{"formula": "RhSi4O10", "sg": "P4/ncc", "xc": "BEEF-vdW", "minimum optical phonon frequency ω_min at the Γ point (imaginary modes negative) [cm^-1]": -26.30}
{"formula": "monoclinic ordered NbAs₀.₅P₀.₅", "sg": "Cm", "xc": "PBEsol", "electronic density of states near the Fermi level (within about 0.4 eV) [states/eV per atom]": 0.274}
{"formula": "chrysene (C₁₈H₁₂)", "case": "at 2 GPa", "xc": "HSE06+D3", "atomic volume [Å³ per atom]": 8, "experiment": "C18H12 (C2/c) at ambient pressure: volume = 9.49 Å³/atom (125 K, diffraction)"}
{"formula": "WTe3", "sg": "Cmcm", "xc": "BEEF-vdW", "atomic volume [Å³ per atom]": 27}
{"formula": "orthorhombic Ta₃Nb₂Fe", "sg": "Cmmm", "case": "spins alternating (010) planes", "xc": "HSE06", "electronic density of states near the Fermi level (within about 0.4 eV) [states/eV per atom]": 0.875, "highest spin moment of any atom [μ_B]": 2.820}
{"formula": "orthorhombic WTiMo₂Te₈", "sg": "Imm2", "case": "+1.2% uniaxial strain along [010]", "xc": "r2SCAN+rVV10", "maximum first-shell Mo–neighbour separation r_max [Å]": 2.736, "strain averaged over the two transverse directions [%]": -0.104}
{"formula": "triclinic Li₂InScSSe₃", "sg": "P1", "case": "on the lattice of Li2InAlSSe3", "xc": "TASK", "computed min. direct gap [eV]": 3.582}
{"formula": "monoclinic BaGd₂Se₃", "sg": "C2/m", "xc": "MACE-MPA-0 (machine-learned potential)", "formation enthalpy [eV/atom]": -1.9}
{"formula": "rhombohedral ordered Sn₀.₆Si₀.₄", "sg": "R-3m", "case": "at 1.5 GPa", "xc": "PBEsol", "computed Eg [eV]": 0.0}
{"formula": "rhombohedral Cd₃Hg₂SeTe₄", "sg": "R3m", "xc": "SevenNet-0 (machine-learned potential)", "minimum optical phonon frequency ω_min at the Γ point (imaginary modes negative) [cm^-1]": 16.09}
{"formula": "tetragonal IrRhGe₄", "sg": "P4/mmm", "xc": "PBEsol", "atomic volume [Å³ per atom]": 17}
{"formula": "cubic Mg₂Cu", "sg": "Fm-3m", "case": "on the lattice of Mg2Ni", "xc": "PBEsol", "electronic density of states near the Fermi level (within about 0.2 eV) [states/eV per atom]": 0.444, "average band velocity magnitude at EF [10⁵ m/s]": 9.828, "modulus of rigidity (Hill average) [GPa]": 14.09, "Hill-averaged Young's modulus [GPa]": 39.40, "stiffness matrix element C11 [GPa]": 99.11, "stiffness matrix element C12 [GPa]": 46.93}